Simulation summary

At the PBE level, monoclinic HfSn3O8 in P2 (in the HfTi3O8 lattice) shows a computed band gap of 3.05 eV.
At the HSE06 level, monoclinic ordered In0.5Ga0.25Al0.25P0.5As0.5 in Pm shows a computed band gap of 1.07 eV.
At the MACE-MPA-0 (machine-learned potential) level, monoclinic Ni3PdSi4 in Pm (+2.4% [010] uniaxial strain, lateral dimensions fixed) shows an energy relative to the unstrained cell of 3.649 meV/atom and a uniaxial stress, positive in tension of 3.702 GPa.
According to PBEsol, hexagonal CoAg in P-6m2 has a density of states within about 0.2 eV of the Fermi level of 1.181 states/eV per atom, a mean Fermi velocity of 2.987 10⁵ m/s, a spin polarisation near the Fermi level of -74.39 % and a largest spin moment on one atom of 1.805 μB.
Measurements on InPS4 (I-4) at ambient pressure find a band gap of 3.44 eV. According to PBEsol+D3(BJ), tetragonal InPS4 in I-4 (under an applied pressure of 4 GPa) has a computed smallest direct gap of 2.339 eV.
According to LDA (VWN), collapsed tetragonal calcium iron arsenide (-1.6% equibiaxial strain in (110)) has a density of states within about 0.2 eV of the Fermi level of 0.479 states/eV per atom.
Measurements on MgZn2O3 (alloy, P63mc) find a band gap of 3.99 eV (film, optical transmission). According to HSE06@PBE, MgZn2O3 in Cm (+2% uniaxial strain along [010]) has a computed band gap of 3.11 eV.
According to optB88-vdW, monoclinic In4GaScN6 in Cm (in the In4GaAlN6 lattice) has a hole mass (harmonic mean over directions) of 0.438 m_e.
According to r2SCAN+rVV10, CoNiAl2 in P21 has a density of states within about 0.2 eV of the Fermi level of 0.736 states/eV per atom.
At the LDA level, hexagonal MoSeTe in P-6m2 (+0.5% equibiaxial strain in (0001)) shows a mean electron mass of 0.71 m_e.
According to PBE+D3(BJ), trigonal ordered In0.75Ga0.25Se in P3m1 has an elastic constant C13 of 11.35 GPa, an elastic constant C33 of 37.54 GPa and an elastic constant C44 of 8.52 GPa.
According to rigid-ion Morse (force field), orthorhombic ordered SrZr0.25Ti0.75O3 in Pmmm (+1% equibiaxial strain in (010)) has a volume of 12.8 Å³/atom.
According to PBEsol, trigonal AgPd2AuIn2 in P3m1 (+0.8% equibiaxial strain in (11-20)) has a density of states within about 0.2 eV of the Fermi level of 0.388 states/eV per atom, an energy relative to the unstrained cell of 1.202 meV/atom and a mean in-plane stress, positive in tension of 1.362 GPa.
According to PBEsol, V2O5 in Pmm2 has a density of states within about 0.4 eV of the Fermi level of 0.168 states/eV per atom.
At the PBEsol level, trigonal Pt2Pd3Ge2Sn3 in P3m1 (under an applied pressure of 4 GPa) shows a density of states within about 0.2 eV of the Fermi level of 0.448 states/eV per atom.
At the PBEsol level, Tl3AsSe2S in Cm (+1.5% biaxial strain in the (001) plane) shows an energy relative to the unstrained cell of 0.953 meV/atom and a mean in-plane stress, positive in tension of 0.374 GPa.
According to PBE+D3(BJ), trigonal NaSbTe2 in P3m1 has a hole mass (harmonic mean over directions) of 0.157 m_e.
At the PBEsol level, hexagonal Na4CaCS in P-6m2 shows an energy of formation of 0.04 eV/atom.
Measurements on CaC2 (α) find a formation enthalpy of -62.8 kJ/mol, or -0.217 eV/atom (298 K). At the r²SCAN level, triclinic calcium dicarbide in P-1 (initially P-1, polymorph 2) (remark: doubtful: it includes the strain energy of another functional's geometry) shows an energy of formation of -0.20 eV/atom.
According to SevenNet-0+D3(BJ) (machine-learned potential), orthorhombic AgInAsCl in I212121 (-1% equibiaxial strain in (001)) (remark: doubtful: it relaxed to a cell whose proportions differ from the given one's by over 8%) has a volume of 27.5 Å³/atom.
According to GFN1-xTB (tight binding), B5NP4 in Cm has a volume of 10.6 Å³/atom.
According to PBE, InB2N2P in P3m1 (remark: without LO-TO splitting) has a top optical phonon of 941 cm-1.
When IrSi (Pnma) is measured, the density is 13.1 g/cm³. At the PBEsol level, hexagonal iridium monosilicide in P63mc shows a density of 9.757 g/cm³, a mean distance to the nearest neighbour of 2.300 Å, a lattice constant a of 3.765 Å, a lattice constant c of 6.108 Å and a shortest distance from Ir to another atom of 2.300 Å.
At the r²SCAN level, cubic tripotassium hexafluorogallate in Fm-3m (remark: doubtful) shows a hole mass (harmonic mean over directions) of 5.459 m_e.
According to PBE, layered LiTiO2 in R-3m (under uniaxial strain of -1.6% in the [1-100] direction) has a computed band gap of 0.00 eV.
According to PBEsol, orthorhombic FeCoB2 in Pmc21 (-3.6% equibiaxial strain in (001)) has a computed band gap of 0.00 eV.
In experiments on Ni (Fm-3m), the ordered moment is 0.6 μB (for Ni, reduced to saturation at 0 K). According to SCAN, fcc nickel has a density of states within about 0.2 eV of the Fermi level of 1.107 states/eV per atom, a mean Fermi velocity of 3.848 10⁵ m/s, a spin polarisation near the Fermi level of -75.47 % and a largest spin moment on one atom of 0.886 μB.
At the PBE level, MnFe2CoNi2 in P2/m (+1.6% uniaxial strain along [010], other dimensions held) shows a density of states within about 0.2 eV of the Fermi level of 0.717 states/eV per atom, a spin polarisation near the Fermi level of -46.74 %, a largest spin moment on one atom of 3.231 μB, an energy relative to the unstrained cell of 2.231 meV/atom and a uniaxial stress, positive in tension of 3.705 GPa.
According to r2SCAN+SOC, monoclinic TaTiAl6 in C2/m has a density of states within about 0.2 eV of the Fermi level of 0.290 states/eV per atom.
According to LDA, cubic ordered Mg0.5Hg0.5Te in Fd-3m has a density of states within about 0.4 eV of the Fermi level of 0.463 states/eV per atom.
At the rev-vdW-DF2 level, trigonal ordered MoSe0.25Te1.75 in P3m1 (+1.5% equibiaxial strain in (0001)) shows a lattice constant a of 3.557 Å, a lattice constant c of 27.65 Å, a density of 7.430 g/cm³, a mean distance to the nearest neighbour of 2.712 Å, a shortest distance from Te to its first shell of neighbours of 2.735 Å and a longest distance from Te to its first shell of neighbours of 2.745 Å.
At the r²SCAN level, rhombohedral silver chromium disulfide in R3m (under uniaxial strain of +1% in the [0001] direction) shows a mean transverse strain of -0.331 %.